DFT results

paraelectric SnPS₃, (001) in-plane biaxial strain of +1.5%; DFT (PBEsol); theoretical energy band gap: 1.73 eV
KFe2As2 (I4/mmm); rev-vdW-DF2; mean density of states in a window of roughly ±0.2 eV centred on EF: 0.852 states/eV per atom; spin polarization near the Fermi level: -63.70 %; maximum atom-resolved spin moment: 0.888 μB
FePt₃ (#123), -1.6% uniaxial deformation along [001]; MEAM (force field); energy difference ΔE with respect to the unstrained lattice: 1.484 meV per atom; uniaxial stress (tension positive): -2.027 GPa
Sb2AlP3 (P-6m2); WC; mean density of states in a window of roughly ±0.2 eV centred on EF: 0.300 states/eV per atom
ZrSnS₄ (#164); HSE06@PBE; theoretical minimum direct energy gap: 2.597 eV
TaVO₅ (#62), (001) in-plane biaxial strain of -3.6%; r2SCAN meta-GGA (remark: doubtful); hole effective mass (harmonic mean over directions): 1.864 m0; energy difference ΔE with respect to the unstrained lattice: 24.01 meV per atom
PbCdSSe (#186), -2.25% uniaxial deformation along [0001]; DFT (PBEsol); theoretical minimum direct energy gap: 1.089 eV
GaFeO₃ (#155); DFT (PBE) (remark: not the ground state); maximum atom-resolved spin moment: 4.033 μB; vs experimental value: GaFeO3 (Pna21): ordered moment 4.5 μB (for Fe, Fe2 site)
Cd₃CSe (#47), in the Cd₃CTe lattice; DFT (PBE); nearest-neighbor distance averaged over all atoms: 2.465 Å; mean bond length between the Se site and its 4 nearest neighbours: 2.869 Å
BaZnO2 (P3121), -0.75% biaxial strain in the (0001) plane; DFT (PBE); strain perpendicular to the (0001) plane: 0.781 %
W2Re (Fmmm), +2% biaxial strain in the (001) plane; DFT (PBEsol); mean density of states in a window of roughly ±0.2 eV centred on EF: 0.786 states/eV per atom; mean carrier speed at the Fermi energy: 6.470 10⁵ m/s; energy difference ΔE with respect to the unstrained lattice: 19.96 meV per atom; ⟨σ∥⟩ (tension positive): 10.16 GPa
TaWSe₂Te₂ (#187), -1% uniaxial deformation along [1-100]; rev-vdW-DF2; volume: 23.5 Å3/atom
GdYP₂ (#166); DFT (PBE); mean density of states in a window of roughly ±0.2 eV centred on EF: 0.100 states/eV per atom; spin polarization near the Fermi level: 26.07 %; maximum atom-resolved spin moment: 6.787 μB
TiFeO3 (R3c), +2.25% biaxial strain in the (0001) plane; DFT (PBEsol); strain perpendicular to the (0001) plane: -2.320 %
InGaSe₂, nanosheet; DFT-LDA; wavenumber of the lowest-lying optical phonon at the Brillouin zone centre (negative if imaginary): 44.97 cm⁻¹
IrCoNi2Si4 (Pm), -2.4% biaxial strain in the (001) plane; SCAN; theoretical energy band gap: 0.00 eV
GeSi2N4 (Pm); revPBE; theoretical minimum direct energy gap: 3.741 eV
Ag₂TaNbO₆ (#146); MACE-MPA-0 (machine-learned potential); elastic tensor component C44: 29.67 GPa; Poisson's ratio νH in the Hill approximation: 0.357; polycrystalline longitudinal sound velocity: 4.787 km/s; polycrystalline transverse sound velocity: 2.260 km/s; Debye temperature (elastic): 324.6 K
Ni3Cu3Sn2 (R-3m), at 10 GPa; DFT (PBEsol); mean density of states in a window of roughly ±0.2 eV centred on EF: 0.407 states/eV per atom
Pb3SSeTe (P3m1); WC; volume: 28.9 Å3/atom
HfTiN₂ (#12), C2/m-ordered; r2SCAN meta-GGA; theoretical energy band gap: 0.00 eV
HgZnSn₂O₆ (#146), (0001) in-plane biaxial strain of +1.2%; optB88-vdW; electron effective mass: 0.11 m0
WGeSi (#107), (001) in-plane biaxial strain of +3%; PET-MAD-S 1.6 (machine-learned potential); energy difference ΔE with respect to the unstrained lattice: 30.73 meV per atom; ⟨σ∥⟩ (tension positive): 11.01 GPa
AgAu₂ (#71), under biaxial strain of -4.5% in the (001) plane, other dimensions fixed; PET-OMat-S (machine-learned potential); energy difference ΔE with respect to the unstrained lattice: 67.89 meV per atom; ⟨σ∥⟩ (tension positive): -15.58 GPa